Simulation summary

Crystal; Space group; Case; Functional; Result; expt.
rhombohedral ordered SnS₀.₂Te₀.₈; R3̄m; +1% biaxial strain in the (10-10) plane; r2SCAN meta-GGA; "a 4.414 Å; unit-cell parameter c 54.53 Å; ρ_calc 6.094 g cm⁻³; avg. NN distance rNN 3.105 Å; shortest S–X distance (X in the first shell) 2.946 Å; maximum distance from S to its first-shell neighbors 2.991 Å"; -
orthorhombic BaScLiSSe₂; Cmcm; -; r2SCAN meta-GGA; "a 4.091 Å; unit-cell parameter b 13.76 Å; unit-cell parameter c 10.03 Å; ρ_calc 4.463 g cm⁻³; avg. NN distance rNN 2.578 Å"; -
tetragonal CaMnAsH; P4/nmm; -; GGA-PBEsol; "a 3.787 Å; unit-cell parameter c 8.148 Å; ρ_calc 4.857 g cm⁻³; avg. NN distance rNN 2.312 Å; shortest As–X distance (X in the first shell) 2.382 Å; maximum distance from As to its first-shell neighbors 2.382 Å"; -
In4NSb3; R3m; -; r2SCAN meta-GGA; "a 4.376 Å; unit-cell parameter c 43.45 Å; ρ_calc 5.797 g cm⁻³; avg. NN distance rNN 2.587 Å; shortest Sb–X distance (X in the first shell) 2.759 Å; maximum distance from Sb to its first-shell neighbors 2.858 Å"; -
rhombohedral Zr₆CSb; R3̄; -; r2SCAN meta-GGA; "a 8.716 Å; unit-cell parameter c 7.661 Å; ρ_calc 6.733 g cm⁻³; avg. NN distance rNN 2.373 Å"; -
monoclinic C₆HCl₂N₃O₆; C2; at 1.5 GPa; HSE06+D3; "a 9.826 Å; unit-cell parameter b 7.817 Å; unit-cell parameter c 6.004 Å; ρ_calc 2.069 g cm⁻³; avg. NN distance rNN 1.300 Å; average first-shell bond length around the Cl site 1.681 Å"; -
NaZrPO5; C2/c; -; r2SCAN meta-GGA; "a 6.936 Å; unit-cell parameter b 8.739 Å; unit-cell parameter c 7.464 Å; ρ_calc 3.653 g cm⁻³; avg. NN distance rNN 1.736 Å; lattice angle β of the conventional cell 115.2 °"; -
tetragonal Ag₇Cu; P4/mmm; +2% biaxial strain in the (110) plane; r2SCAN meta-GGA; "a 2.902 Å; unit-cell parameter c 15.94 Å; ρ_calc 10.14 g cm⁻³; avg. NN distance rNN 2.797 Å; shortest Cu–X distance (X in the first shell) 2.656 Å; maximum distance from Cu to its first-shell neighbors 2.902 Å"; -
rhombohedral CdZn₆Te₇; R3m; -; r2SCAN meta-GGA; "a 4.363 Å; unit-cell parameter c 75.06 Å; ρ_calc 5.628 g cm⁻³; avg. NN distance rNN 2.657 Å"; -
NpAs; Fm-3m; -; GGA-PBEsol; "a 5.707 Å; ρ_calc 11.15 g cm⁻³; avg. NN distance rNN 2.853 Å"; a = 5.838 Å (300 K)
hexagonal HgSnSeTe; P6₃mc; -; r²SCAN+rVV10; "a 4.267 Å; unit-cell parameter c 16.81 Å; ρ_calc 6.589 g cm⁻³; avg. NN distance rNN 2.757 Å; shortest Hg–X distance (X in the first shell) 2.618 Å; maximum distance from Hg to its first-shell neighbors 2.865 Å"; -
hexagonal La₃CuSnSe₇; P6₃; -; r2SCAN meta-GGA; "a 10.77 Å; unit-cell parameter c 6.368 Å; ρ_calc 5.982 g cm⁻³; avg. NN distance rNN 2.585 Å"; a = 10.721, c = 6.277 Å (hexagonal), density = 6.1208 g/cm³ (hexagonal, calculated from X-ray cell)